First-principles data

Calculations on AlBiC2Ti4 (P-6m2, No. 187) with DFT-PBEsol yield a V/N of 15 Å^3/atom. Calculations on TiTaCoAl5 (P4/mmm) with RPBE yield a V/N of 15 Å^3/atom. With DFT-PBEsol, we obtain for AlGa2Sb3 (I-4m2, No. 119) a V/N of 29 Å^3/atom. Calculations on GeO4Ti (P-421m, No. 113) (biaxially strained by +1.6% in the (001) plane) with DFT-PBE yield a V/N of 10 Å^3/atom. With DFT-PBEsol, we obtain for Cu2In3 (C2/m, No. 12) (at 2.5 GPa) a V/N of 18 Å^3/atom. With MACE-MPA-0 (machine-learned potential), we obtain for TaNbC2 (Imma) a V/N of 11 Å^3/atom. With DFT (LDA), we obtain for BaO6PbZr2 (P4/mmm, No. 123) a V/N of 14 Å^3/atom. With PET-OMat-S (machine-learned potential), we obtain for GeSc2Se2Te2 (Imm2, No. 44) a V/N of 27 Å^3/atom. With PET-MAD-S 1.6 (machine-learned potential), we obtain for Cl4PbSr (R-3m, No. 166) a V/N of 29 Å^3/atom. With MACE-MPA-0 (machine-learned potential), we obtain for AlGaInP3 (P3m1, No. 156) a V/N of 23 Å^3/atom. With PBE+D3(BJ), we obtain for AsBr4Cu (C2/m, No. 12) (at 0.5 GPa) a V/N of 25 Å^3/atom. Experimentally, VTe2 (C2/m) has a volume of 24.47 Å³/atom (diffraction). With DFT (LDA), we obtain for 1T-vanadium ditelluride a V/N of 23 Å^3/atom. With PET-OMAD-S (machine-learned potential), we obtain for AsGa4P3 (Cm, No. 8) (-3% strain applied along the [010] axis) a V/N of 20 Å^3/atom. In the lab, HfSiO4 (I41/amd) shows a volume of 10.73 Å³/atom (diffraction). Calculations on hafnium silicate (I-4m2, No. 119) with DFT-PBEsol (remark: doubtful) yield a V/N of 11 Å^3/atom. With DFT (LDA), we obtain for CN2VW2 (P3m1, No. 156) a V/N of 9 Å^3/atom. With r2SCAN+D3(BJ)-ATM, we obtain for Al3La2O9Y (P-3m1, No. 164) a V/N of 11 Å^3/atom. With DFT-PBEsol, we obtain for As2In3Sb (P3m1, No. 156) a V/N of 30 Å^3/atom. In the lab, unstrained Sc2Si2O7 (C2/m) shows a volume of 11.47 Å³/atom (diffraction). With rigid-ion Morse (force field), we obtain for thortveitite (scandium disilicate) (biaxially strained by +3% in the (001) plane) a V/N of 12 Å^3/atom. Calculations on Au3AgSn4 (R3) with PET-OMAD-S (machine-learned potential) yield a V/N of 21 Å^3/atom. In experiments on SnO2 (P42/mnm), the volume is 11.92 Å³/atom (diffraction). With MACE-MPA-0 (machine-learned potential), we obtain for fluorite-type tin dioxide a V/N of 11 Å^3/atom. With DFT-PBEsol, we obtain for Ge2NbSi2Ti3 (Pmmm, No. 47) (at 4 GPa) a V/N of 15 Å^3/atom. Calculations on Li2NbO6Ta (R3, No. 146) (ordered R3 structure with 12% unlike-atom pairs) with MACE-MPA-0+D3(BJ) (machine-learned potential) yield a V/N of 12 Å^3/atom. With MACE-MPA-0 (machine-learned potential), we obtain for Al3InO8Zn2 (Cm, No. 8) (biaxially strained by -1.5% in the (100) plane) a V/N of 11 Å^3/atom. Calculations on LaGdCuO4 (I4mm) (-0.75% biaxial strain in the (001) plane) with DFT-PBE yield a V/N of 14 Å^3/atom. Calculations on S7SeW4 (Cm, No. 8) with PET-OMat-S+D3(BJ) (machine-learned potential) yield a V/N of 18 Å^3/atom. Calculations on CdPb2S2Se (P3m1, No. 156) with PET-OMat-S (machine-learned potential) yield a V/N of 26 Å^3/atom. With bond-order (force field), we obtain for Cd3SeTe2 (P3m1) (+1% uniaxial strain along [1-100]) a V/N of 32 Å^3/atom. Calculations on Al2HfO6Pb (P4/mmm, No. 123) with MACE-MPA-0 (machine-learned potential) yield a V/N of 11 Å^3/atom. With vdW-DF2, we obtain for LiInO2 (P4/mmm) (at 20 GPa) a V/N of 10 Å^3/atom. Calculations on O6Pb2SnTi (P4/mmm, No. 123) (at 6 GPa) with PET-OMAD-S (machine-learned potential) yield a V/N of 12 Å^3/atom. With DFT-r2SCAN, we obtain for Br5ClRb6 (C2/m, No. 12) a V/N of 34 Å^3/atom. In experiments on PbTiO3 (P4mm), the volume is 12.63 Å³/atom (diffraction). With DFT-PBEsol, we obtain for cubic lead titanate (Pm-3m, No. 221) a V/N of 12 Å^3/atom.